DFT results

With r2SCAN shifted to the HSE06 gap, we obtain for Pb2HgF6 (Immm, No. 71) a refractive index at long wavelengths of 1.80, an electronic permittivity of 3.25, a refractive index at 589 nm of 1.84, a birefringence at long wavelengths of 0.018, a birefringence at 589 nm of 0.022 and a Abbe number of 31. With r2SCAN shifted to the HSE06 gap, we obtain for LaAu3Sc4O12 (Im-3, No. 204) a refractive index at long wavelengths of 2.28, an electronic permittivity of 5.20, a refractive index at 589 nm of 2.36, a Abbe number of 20, an onset of direct absorption at 1 per μm of 3.64 eV and a calculated onset above band gap of 0.16 eV. Calculations on Y2O2Se (P-3m1) with r2SCAN shifted to the HSE06 gap yield a refractive index at long wavelengths of 2.23, an electronic permittivity of 4.99, a refractive index at 589 nm of 2.31, a birefringence at long wavelengths of 0.036, a birefringence at 589 nm of 0.036 and a Abbe number of 24. With r2SCAN+rVV10 shifted to the HSE06 gap, we obtain for rock-salt CsBr a refractive index at long wavelengths of 1.62, an electronic permittivity of 2.62, a refractive index at 589 nm of 1.64, a Abbe number of 38, an onset of direct absorption at 1 per μm of 5.58 eV and a calculated onset above band gap of 0.01 eV. Experiment gives CsBr (Pm-3m) a refractive index of 1.66 (typical value) and an electronic permittivity of 2.8. Calculations on Li6CaCl8 (Fm-3m, No. 225) with r2SCAN shifted to the HSE06 gap yield a refractive index at long wavelengths of 1.71, an electronic permittivity of 2.91, a refractive index at 589 nm of 1.73, a Abbe number of 49, an onset of direct absorption at 1 per μm of 7.40 eV and a calculated onset above band gap of 0.01 eV. With r2SCAN+rVV10 shifted to the HSE06 gap, we obtain for Rb5UTe5 (C2/m, No. 12) a refractive index at long wavelengths of 2.39, an electronic permittivity of 5.71, a refractive index at 589 nm of 2.29, a birefringence at long wavelengths of 0.206, a birefringence at 589 nm of 0.479 and an onset of direct absorption at 1 per μm of 1.16 eV. Calculations on K3PO4 (Pnma, No. 62) with r2SCAN shifted to the HSE06 gap yield a refractive index at long wavelengths of 1.54, an electronic permittivity of 2.36, a refractive index at 589 nm of 1.55, a birefringence at long wavelengths of 0.006, a birefringence at 589 nm of 0.006 and a Abbe number of 72. Experimentally, K3PO4 (Pnma) has a refractive index of 1.5. With r2SCAN+rVV10 shifted to the HSE06 gap, we obtain for InS (R3m, No. 160) a refractive index at long wavelengths of 2.57, an electronic permittivity of 6.59, a refractive index at 589 nm of 2.78, a birefringence at long wavelengths of 0.131, a birefringence at 589 nm of 0.225 and an onset of direct absorption at 1 per μm of 1.74 eV. With r2SCAN shifted to the HSE06 gap, we obtain for Ba4Ir3NbO12 (R-3m) a refractive index at long wavelengths of 2.66, an electronic permittivity of 7.06, a refractive index at 589 nm of 2.70, a birefringence at long wavelengths of 0.854, a birefringence at 589 nm of 1.439 and an onset of direct absorption at 1 per μm of 1.67 eV. Calculations on YF3 (P63cm, No. 185) with r2SCAN shifted to the HSE06 gap yield a refractive index at long wavelengths of 1.59, an electronic permittivity of 2.52, a refractive index at 589 nm of 1.60, a birefringence at long wavelengths of 0.007, a birefringence at 589 nm of 0.008 and a Abbe number of 99. In the lab, YF3 (Pnma) shows a refractive index of 1.46 (at 2500 nm) and an electronic permittivity of 2.289 (along a, 295 K, polarized infrared reflectance). With r2SCAN+rVV10 shifted to the HSE06 gap, we obtain for RbUS3 (Pm-3m, No. 221) a refractive index at long wavelengths of 2.81, an electronic permittivity of 7.90, a refractive index at 589 nm of 2.79, an onset of direct absorption at 1 per μm of 1.58 eV, a calculated onset above band gap of 0.00 eV and an onset of direct absorption at 10 per μm of 1.71 eV. With r2SCAN shifted to the HSE06 gap, we obtain for BaSc2S4 (Pnma, No. 62) a refractive index at long wavelengths of 2.49, an electronic permittivity of 6.22, a refractive index at 589 nm of 2.68, a birefringence at long wavelengths of 0.073, a birefringence at 589 nm of 0.104 and an onset of direct absorption at 1 per μm of 2.88 eV. Calculations on CsUVBr6 (P312, No. 149) with r2SCAN+U+rVV10 shifted to the HSE06 gap yield a refractive index at long wavelengths of 1.73, an electronic permittivity of 2.98, a refractive index at 589 nm of 1.77, a birefringence at long wavelengths of 0.030, a birefringence at 589 nm of 0.041 and a Abbe number of 21. With r2SCAN shifted to the HSE06 gap, we obtain for Y3AgGeS7 (P63, No. 173) a refractive index at long wavelengths of 2.61, an electronic permittivity of 6.81, a refractive index at 589 nm of 2.77, a birefringence at long wavelengths of 0.016, a birefringence at 589 nm of 0.026 and a Abbe number of 13. With r2SCAN shifted to the HSE06 gap, we obtain for Mg3PN (P4/mbm, No. 127) a refractive index at long wavelengths of 2.74, an electronic permittivity of 7.49, a refractive index at 589 nm of 3.01, a birefringence at long wavelengths of 0.025, a birefringence at 589 nm of 0.029 and an onset of direct absorption at 1 per μm of 2.40 eV. Calculations on Sm(SO4)(OH) (P21/c, No. 14) with r2SCAN shifted to the HSE06 gap yield a refractive index at long wavelengths of 1.73, an electronic permittivity of 2.99, a refractive index at 589 nm of 1.75, a birefringence at long wavelengths of 0.017, a birefringence at 589 nm of 0.017 and a Abbe number of 70. With r2SCAN shifted to the HSE06 gap, we obtain for SrGe2O5 (C2/c, No. 15) a refractive index at long wavelengths of 1.83, an electronic permittivity of 3.36, a refractive index at 589 nm of 1.86, a birefringence at long wavelengths of 0.035, a birefringence at 589 nm of 0.037 and a Abbe number of 47. With r2SCAN+rVV10 shifted to the HSE06 gap, we obtain for RbYbI3 (Pnma, No. 62) a refractive index at long wavelengths of 1.86, an electronic permittivity of 3.44, a refractive index at 589 nm of 1.91, a birefringence at long wavelengths of 0.029, a birefringence at 589 nm of 0.046 and a Abbe number of 21. With r2SCAN+U shifted to the HSE06 gap, we obtain for HgMn3O7 (R-3) a refractive index at long wavelengths of 2.37, an electronic permittivity of 5.61, a refractive index at 589 nm of 2.51, a birefringence at long wavelengths of 0.214, a birefringence at 589 nm of 0.260 and a Abbe number of 12. Calculations on Ca2P2Se6 (R-3) with r2SCAN+rVV10 shifted to the HSE06 gap yield a refractive index at long wavelengths of 2.42, an electronic permittivity of 5.83, a refractive index at 589 nm of 2.56, a birefringence at long wavelengths of 0.250, a birefringence at 589 nm of 0.291 and a Abbe number of 12. Calculations on LiEuP4O12 (C2/c, No. 15) with r2SCAN shifted to the HSE06 gap yield a refractive index at long wavelengths of 1.58, an electronic permittivity of 2.50, a refractive index at 589 nm of 1.60, a birefringence at long wavelengths of 0.044, a birefringence at 589 nm of 0.050 and a Abbe number of 50. With r2SCAN+rVV10 shifted to the HSE06 gap, we obtain for C12H16Cl2O3S (P-1, No. 2) a refractive index at long wavelengths of 1.70, an electronic permittivity of 2.88, a refractive index at 589 nm of 1.72, a birefringence at long wavelengths of 0.207, a birefringence at 589 nm of 0.232 and a Abbe number of 34. Calculations on Fr4IBr3 (Cmmm, No. 65) with r2SCAN+rVV10 shifted to the HSE06 gap yield a refractive index at long wavelengths of 1.67, an electronic permittivity of 2.80, a refractive index at 589 nm of 1.70, a birefringence at long wavelengths of 0.001, a birefringence at 589 nm of 0.001 and a Abbe number of 33. With r2SCAN+rVV10 shifted to the HSE06 gap, we obtain for Cs2KSb (P63/mmc, No. 194) a refractive index at long wavelengths of 2.55, an electronic permittivity of 6.51, a refractive index at 589 nm of 2.54, a birefringence at long wavelengths of 0.068, a birefringence at 589 nm of 0.693 and an onset of direct absorption at 1 per μm of 1.21 eV. Calculations on SrTiSi2O7 (C2, No. 5) with r2SCAN shifted to the HSE06 gap yield a refractive index at long wavelengths of 1.85, an electronic permittivity of 3.42, a refractive index at 589 nm of 1.89, a birefringence at long wavelengths of 0.039, a birefringence at 589 nm of 0.042 and a Abbe number of 31. With r2SCAN shifted to the HSE06 gap, we obtain for CmO(OH) (P21/m) a refractive index at long wavelengths of 1.96, an electronic permittivity of 3.84, a refractive index at 589 nm of 2.00, a birefringence at long wavelengths of 0.050, a birefringence at 589 nm of 0.056 and a Abbe number of 38. With r2SCAN shifted to the HSE06 gap, we obtain for CsLiThO3 (Cmcm) a refractive index at long wavelengths of 1.81, an electronic permittivity of 3.29, a refractive index at 589 nm of 1.84, a birefringence at long wavelengths of 0.097, a birefringence at 589 nm of 0.103 and a Abbe number of 43. Calculations on K4SrU3O12 (Im-3m) with r2SCAN shifted to the HSE06 gap yield a refractive index at long wavelengths of 1.94, an electronic permittivity of 3.75, a refractive index at 589 nm of 1.99, a Abbe number of 24, an onset of direct absorption at 1 per μm of 4.24 eV and a calculated onset above band gap of 0.24 eV. Calculations on Ga2GeSe6 (C2/c, No. 15) with r2SCAN+rVV10 shifted to the HSE06 gap yield a refractive index at long wavelengths of 2.51, an electronic permittivity of 6.28, a refractive index at 589 nm of 2.74, a birefringence at long wavelengths of 0.274, a birefringence at 589 nm of 0.353 and an onset of direct absorption at 1 per μm of 2.43 eV. Calculations on Mo2TeSe3 (P-6m2, No. 187) with r2SCAN+rVV10 shifted to the HSE06 gap yield a refractive index at long wavelengths of 3.75, an electronic permittivity of 14.1, a refractive index at 589 nm of 4.49, a birefringence at long wavelengths of 0.803, a birefringence at 589 nm of 1.139 and an onset of direct absorption at 1 per μm of 1.45 eV. Calculations on Ga8BiAs7 (F-43m) with r2SCAN shifted to the HSE06 gap yield a refractive index at long wavelengths of 3.52, an electronic permittivity of 12.4, a refractive index at 589 nm of 4.14, an onset of direct absorption at 1 per μm of 0.64 eV, a calculated onset above band gap of 0.06 eV and an onset of direct absorption at 10 per μm of 2.13 eV. With r2SCAN+U shifted to the HSE06 gap, we obtain for BaTiF5 (C2/c, No. 15) a refractive index at long wavelengths of 1.45, an electronic permittivity of 2.12, a refractive index at 589 nm of 1.46, a birefringence at long wavelengths of 0.038, a birefringence at 589 nm of 0.040 and a Abbe number of 70.